DFT results

formula	space group	theory	total magnetic moment per atom [μ_B/atom]	observed
Li2Al2Si3O10	P3121	DFT-r2SCAN	0.00	-
HfGeS	P4/nmm	DFT-PBEsol	0.00	-
LaTiNbO$_{6}$	P3	DFT-r2SCAN	0.00	-
SbI$_{2}$F	Imm2	rev-vdW-DF2	0.00	-
NaAgPdCl$_{6}$	P312	DFT-r2SCAN	0.00	-
ZnAl$_{3}$HfN$_{5}$	P3m1	DFT-r2SCAN	0.00	-
LaAg$_{4}$In	F$\bar{4}$3m	DFT-PBE	0.00	-
perovskite YTiO$_{3}$	-	r²SCAN+U	0.20	saturation moment per atom 0.166 μB (single crystal)
Sc$_{3}$H$_{2}$CO	R3m	DFT-PBE	0.00	-
chalcopyrite CuAlTe$_{2}$	-	DFT-r2SCAN	0.00	-
Hg$_{3}$Se$_{2}$Br$_{2}$	Pmc2$_{1}$	HSE06+D3	0.00	-
NaNO3	Cc	DFT-r2SCAN	0.00	-
ordered K$_{0.5}$Li$_{1.5}$Au	P4/nmm	DFT-r2SCAN	0.00	-
NiSiS	Pca2$_{1}$	DFT-r2SCAN	0.00	-
cubic YHO	F$\bar{4}$3m	DFT-r2SCAN	0.00	-
Tc$_{2}$Al$_{2}$Ge	P$\bar{3}$m1	DFT-r2SCAN	0.20	-
Bi$_{4}$MgNb$_{2}$O$_{12}$	Fmm2	DFT-r2SCAN	0.00	-
Tl$_{4}$WO$_{5}$	P$\bar{1}$	DFT-HSE06	0.00	-
Tl$_{5}$S$_{2}$I	I4/mcm	DFT-r2SCAN	0.00	-
NaNbO$_{2}$(OH)$_{2}$	Fdd2	DFT-PBEsol	0.00	-
KNi$_{2}$CoO$_{6}$	P$\bar{3}$1m	r²SCAN+U	0.00	-
BiTaO$_{2}$F$_{4}$	Pnma	DFT-r2SCAN	0.00	-
Ti$_{2}$COF	P3m1	r²SCAN+rVV10	0.00	-
Ge$_{7}$Si$_{5}$	P31m	r²SCAN+rVV10	0.00	-
Sr$_{2}$Sb$_{2}$O$_{2}$S$_{3}$	C2/m	r²SCAN+rVV10	0.00	-
RbKO	F$\bar{4}$3m	DFT-PBEsol	0.00	-
cubic Pb2ScTaO6	Fm-3m	r²SCAN+rVV10	0.00	-
HfNi2Si2	I4/mmm	DFT-r2SCAN	0.00	-
Sc$_{2}$Rh$_{6}$C	Fm$\bar{3}$m	r²SCAN+rVV10	0.00	-
orthorhombic CaZrO$_{3}$	-	DFT-HSE06	0.00	-
half-Heusler LiCdP	-	DFT-PBEsol	0.00	-
LaPSeS3	P21/c	r²SCAN+rVV10	0.00	-